Simulation summary

DFT (PBE) predicts that Re2Se3Te (P3m1) (lattice fixed to that of W2Se3Te) has a density of states within about 0.2 eV of the Fermi level of 0.784 states/eV per atom, a spin polarisation near the Fermi level of 19.04 % and a largest spin moment on one atom of 0.391 μB.

r2SCAN meta-GGA predicts that ScTiGa2 (Pmm2) has a density of states within about 0.2 eV of the Fermi level of 0.997 states/eV per atom and a mean Fermi velocity of 2.464 10⁵ m/s.

DFT (PBEsol) gives Ni4GeSi3 (R3) ((11-20) biaxial strain, ε = -1%) a density of states within about 0.2 eV of the Fermi level of 0.334 states/eV per atom, an energy relative to the unstrained cell of 1.915 meV/atom and a mean in-plane stress, positive in tension of -2.625 GPa.

DFT-LDA predicts that hexagonal ReB2 (P63/mmc) has a density of states within about 0.2 eV of the Fermi level of 0.209 states/eV per atom.

PW91 gives Sc2CuSiN4 (P-6m2) a density of states within about 0.2 eV of the Fermi level of 0.491 states/eV per atom.

r2SCAN meta-GGA gives CoNiSn2 (Pmm2) (+2.4% uniaxial strain along [100]) a density of states within about 0.2 eV of the Fermi level of 0.324 states/eV per atom, a mean Fermi velocity of 4.393 10⁵ m/s, a spin polarisation near the Fermi level of 20.31 % and a largest spin moment on one atom of 1.327 μB.

TPSS predicts that CaF2-type NiSi2 has a density of states within about 0.2 eV of the Fermi level of 0.304 states/eV per atom and a mean Fermi velocity of 6.516 10⁵ m/s.

DFT (PBE) predicts that MoZr2VN4 (P4mm) has a density of states within about 0.2 eV of the Fermi level of 0.645 states/eV per atom, a spin polarisation near the Fermi level of 16.32 % and a largest spin moment on one atom of 1.272 μB.

r2SCAN meta-GGA gives CsCl-type RuSi (Pm-3m) ((001) biaxial strain, ε = +2%) a density of states within about 0.2 eV of the Fermi level of 0.116 states/eV per atom, an energy relative to the unstrained cell of 17.60 meV/atom and a mean in-plane stress, positive in tension of 11.42 GPa.

r2SCAN meta-GGA gives GeMo2SnTe6 (R3) (-1.5% biaxial strain in the (0001) plane) a density of states within about 0.2 eV of the Fermi level of 0.453 states/eV per atom, a spin polarisation near the Fermi level of 66.92 % and a largest spin moment on one atom of 2.215 μB.

DFT (PBEsol) gives HfVO4 (Cmmm) (at 8 GPa) a density of states within about 0.2 eV of the Fermi level of 0.558 states/eV per atom, a spin polarisation near the Fermi level of 99.98 % and a largest spin moment on one atom of 1.004 μB.

PBE+SOC predicts that GaGe (P63/mmc) (on the lattice of SnGe) has a density of states within about 0.2 eV of the Fermi level of 0.612 states/eV per atom and a mean Fermi velocity of 9.036 10⁵ m/s.

DFT (PBE) gives Zr2GaBi (Amm2) (under +1.5% shear between [001] and [010]) a density of states within about 0.2 eV of the Fermi level of 0.363 states/eV per atom and a mean Fermi velocity of 3.616 10⁵ m/s.

DFT (PBE) predicts that W2Mo (P-3m1) ((0001) biaxial strain, ε = +1.5%) has a density of states within about 0.2 eV of the Fermi level of 0.506 states/eV per atom and a mean Fermi velocity of 7.597 10⁵ m/s.

revTPSS gives rock-salt InSe (Fm-3m) a density of states within about 0.2 eV of the Fermi level of 0.480 states/eV per atom and a mean Fermi velocity of 8.735 10⁵ m/s.

rVV10 predicts that GeSi3C3Sn (P3m1) has a density of states within about 0.2 eV of the Fermi level of 0.223 states/eV per atom.

r2SCAN meta-GGA predicts that CrVO4 (Cmmm) has a density of states within about 0.2 eV of the Fermi level of 0.312 states/eV per atom, a spin polarisation near the Fermi level of 100 % and a largest spin moment on one atom of 2.502 μB. In the lab, CrVO4 (Cmcm) shows an ordered moment of 2.1 μB (powder, for Cr, 4.2 K, low-resolution neutron diffraction).

r2SCAN meta-GGA predicts that Co2FeIn (P4/mmm) (remark: doubtful) has a density of states within about 0.2 eV of the Fermi level of 0.410 states/eV per atom and a spin polarisation near the Fermi level of -15.54 %.

DFT (PBEsol) gives TaW6Mo (R-3m) a density of states within about 0.2 eV of the Fermi level of 0.393 states/eV per atom.

DFT (PBE) gives WMoN2 (P-3m1) (P = 8 GPa) a density of states within about 0.2 eV of the Fermi level of 0.437 states/eV per atom and a mean Fermi velocity of 7.428 10⁵ m/s.

DFT (PBEsol) predicts that CoCu3 (Cmmm) has a density of states within about 0.2 eV of the Fermi level of 0.700 states/eV per atom, a mean Fermi velocity of 3.908 10⁵ m/s, a spin polarisation near the Fermi level of -51.50 % and a largest spin moment on one atom of 1.508 μB.

r2SCAN meta-GGA predicts that In3GaSb4 (R3m) has a density of states within about 0.2 eV of the Fermi level of 0.028 states/eV per atom.

revPBE predicts that Ag2CuSn (P21/m) ((001) biaxial strain, ε = +1%) has a density of states within about 0.2 eV of the Fermi level of 0.250 states/eV per atom.

WC predicts that ZrRuSi (P-62m) has a density of states within about 0.2 eV of the Fermi level of 0.462 states/eV per atom.